ZrFe₂Si₂ (I4/mmm, #139), no spin by r²SCAN -> computed VBM–CBM gap 0.00 eV
BaTa₂V₂O₁₁ (Cm, #8) by r²SCAN -> ρ_calc 5.14 g/cc, energy relative to competing phases -21 meV/atom, cohesive energy 6.65 eV/atom
alpha-GeS by r2SCAN, of the electrons alone, at long wavelengths -> refraction index 3.060, double refraction 0.127; vs lab value: refractive index 3.267 (at 589 nm)
PdHg₄ (Im3̄m, #229) by r²SCAN -> formation enthalpy -0.13 eV/atom
BaAlGe (P6₃/mmc, #194) by r2SCAN+rVV10 -> cell volume per atom 28.0 Å³/atom
3R β-CuSCN, temperature: 300, bands: hse06, carriers: holes, doping: 19 by AMSET (r2SCAN's bands fitted to HSE06's, with spin-orbit coupling) -> AMSET hole mobility along the second-best axis at 300 K 25 cm² V⁻¹ s⁻¹, ratio of POP to total scattering rate for holes in the pristine crystal at T = 300 K 96 %, hole POP scattering rate at 300 K (undoped crystal) 79.5 per ps, p-type Seebeck coefficient S (10¹⁹ cm⁻³, 300 K, AMSET) 361 uV/K
alpha-RbN₃ by r2SCAN+rVV10 -> cell volume per atom 18.0 Å³/atom
AgInTe2 (I-42d) by r²SCAN -> ρ_calc 5.82 g/cc, energy relative to competing phases -37 meV/atom, cohesive energy 2.83 eV/atom; vs lab value: density 6.12 g/cm³ (chalcopyrite, X-ray), cohesive energy 2.68 eV per atom (heat of atomization)
orthorhombic SnSe (Pnma, #62) by r2SCAN, averaged at 300 K -> mean hole effective mass mh* 0.23 m₀; vs lab value: hole mass 0.15 m_e (orthorhombic, density-of-states)
BiBr₃ (C2/m, #12) by r2SCAN+D4 -> cell volume per atom 36.2 Å³/atom; vs lab value: volume 36.37 Å³/atom (diffraction)
Na₃Ag₃Sb₂ (R3̄m, #166), gap: HSE06, wavelength: 589, thickness: 500 by an independent-particle absorption spectrum (PBE, shifted to HSE06's gap) -> computed optical absorption edge minus bandgap 0.30 eV, difference in optical absorption threshold between polarizations 0.11 eV, abs. coeff. (589 nm) 57.55 per μm, theoretical maximum solar cell efficiency for a film 500 nm thick 19.4 %
KAg₂SbS₄ (I4̄2m, #121) by r²SCAN -> computed VBM–CBM gap 0.75 eV
HfSb (P2₁3, #198) by PBEsol with the coupling to phonons -> electronic specific heat coefficient γ 2.45 mJ/(mol K²)
Hg3Sb2Se6 (I-43m) by an optimally tuned hybrid (PBE-based, with a spin-orbit correction) -> computed direct–fundamental bandgap difference (optimally tuned hybrid functional) 0.00 eV
Li₂RuSi₃ (R3m, #160) by r²SCAN -> cell volume per atom 14.3 Å³/atom
ZnGa₂P₄ (P2₁, #4), temperature: 300, bands: hse06, carriers: holes, doping: 19 by phonons at Γ and the response to a field (r2SCAN) -> static dielectric constant used in AMSET 11.2, ħω_po 38 meV